- HoBi2O4Br in P4/mmm: DFT (PBE) cell volume per atom 17.8 Å3/atom [measured: volume = 17.10 Å³/atom (diffraction)]